Computed values

* BaSn5Te6 (space group C2/m), neutral Te vacancy (site 1 of 2), 36-atom cell, from the pure elements: PET-MAD-S 1.6 (machine-learned potential) defect formation enthalpy ΔHf 2.00 eV
* Sc2Zr3C4 (space group C2/m), (110) surface, 12.5 Å film: PBEsol work function Φ 3.48 eV
* Ni5AsTe2, P at the As position in a sheet, 1 out of 4: HSE06 (remark: doubtful: it includes the strain energy of another functional's geometry) substitution energy -0.94 eV
* Ba2PI (space group R-3m), (11-20) slab, film thickness 4.7 Å: vdW-DF-C09 ionisation energy 2.67 eV
* Ta2Pd3 (space group I4/mmm): HSE06 electronic DOS in a window of about ±0.2 eV centered on the Fermi energy 0.459 states/eV per atom
* hafnium chromium silicide (Hf2CrSi2) (space group P4/mbm), neutral O in an interstitial position, pure-element reservoirs, 30-atom supercell: r2SCAN (remark: doubtful: it includes the strain energy of another functional's geometry) defect formation enthalpy ΔHf -4.39 eV
* hexagonal MnCoGe (space group P63/mmc), Fe at the Mn position, 25% Fe doping: HSE06 (remark: doubtful: the cells may differ in a second way, such as a distortion that only some of them made, so their differences needn't come from the stated change) electronic DOS in a window of about ±0.4 eV centered on the Fermi energy 0.279 states/eV per atom, spin polarisation near the Fermi level -11.40 %
* Mg-Ru-Ga compound MgRuGa2 (space group P21/c), (010) slab, film thickness 7.4 Å: r2SCAN average distance from each atom to its closest neighbor 2.510 Å, separation of the film's two opposite outermost atomic planes 7.284 Å, min. internuclear distance 2.398 Å
* Heusler NbCo2Al (space group Fm-3m): PBEsol volume per atom 12.8 Å^3/atom
* Sr-Au-Cu compound Sr2AuCu (space group P21/m), (010) slab, film thickness 8.9 Å: HSEsol+SOC electronic DOS in a window of about ±0.2 eV centered on the Fermi energy 0.389 states/eV per atom
* Ruddlesden–Popper Sr3Ti2O7 (space group I4/mmm): HSE06 calculated widest DOS gap near the Fermi level EF 3.400 eV, calculated energy gap between occupied and unoccupied states 3.400 eV [measured: band gap 3.44 eV (powder, 295 K, diffuse reflectance)]
* Sc-Pd compound ScPd8 (space group C2/m): PET-MAD-S 1.6 (machine-learned potential) volume per atom 15.3 Å^3/atom